Simulation summary

| Formula | Space group | System | Method | Remark | Mean atomic volume [Å3/atom] | experiment |
|---|---|---|---|---|---|---|
| Au₂Al₂Se₃Te | C2, monoclinic | under 6 GPa | r2SCAN | - | 22.4 | - |
| LaAuPb | P63mc | - | r2SCAN | - | 27.3 | - |
| Ti2MnB2 | Cmmm | - | SevenNet-0 (machine-learned potential) | - | 10.3 | - |
| D019 MoIr₃ | - | under biaxial strain of +0.75% in the (0001) plane | r2SCAN-L | - | 14.8 | unstrained MoIr3 (P63/mmc): volume 14.29 Å³/atom (diffraction) |
| La₂Rh₄CoNiB₂ | I4/mmm, tetragonal | - | r2SCAN | - | 14.8 | - |
| Y₃SeP₂ | Immm, orthorhombic | - | HSE06 | - | 23.0 | - |
| K₂Li₂Cd₂Se₃S | C2, monoclinic | - | PBEsol | - | 24.5 | - |
| ZnRuGa | Cmcm, orthorhombic | - | HSEsol | - | 13.6 | - |
| AlGeO3 | P-31m | - | LAK | - | 11.9 | - |
| Mg₃HgS₂SeTe | Cm, monoclinic | - | r2SCAN+D4+SOC | - | 26.5 | - |
| MgZnZr6O2 | Fm-3m | - | HSE12 | - | 17.6 | - |
| Ga4B3Sb7 | R3m | - | PET-OMAD-S (machine-learned potential) | - | 23.6 | - |
| Sr2Pd2FeRuGe4 | C222 | - | HSE06 | doubtful: the cell isn't fully relaxed | 19.5 | - |
| TaW₃ | Cmcm, orthorhombic | - | r2SCAN+SOC | - | 16.3 | - |
| hexagonal InN | - | - | MACE-MPA-0 (machine-learned potential) | - | 16.2 | volume 15.39 Å³/atom (diffraction) |
| AgIn₂AsS₂ | I-4m2, tetragonal | under 2 GPa | PBEsol | - | 24.5 | - |
| Se | R-3, rhombohedral | - | r2SCAN+D3(BJ)+SOC | - | 27.4 | volume 27.51 Å³/atom (diffraction) |
| MgPtCuTl | F-43m, cubic | - | HSE06 | - | 17.0 | - |
| Ba₂SrAs₂ | P-3m1, trigonal | under biaxial strain of +0.75% in the (0001) plane | r2SCAN | - | 36.9 | - |
| AuGaSe₂O₈ | C2/m, monoclinic | - | LDA | - | 14.3 | - |
| CsCuSe | Cmcm, orthorhombic | - | HSE06 | - | 43.8 | - |
| AgAuTe₂ | P3m1, trigonal | - | HSE06 | - | 30.0 | - |
| half-Heusler LuNiSb | - | under 4 GPa | PET-OMAD-S (machine-learned potential) | - | 19.1 | LuNiSb (F-43m) at ambient pressure: volume 20.04 Å³/atom (diffraction) |
| AuLiIn₂O₄ | P-6m2, hexagonal | under 4 GPa | HSE06 | - | 13.6 | - |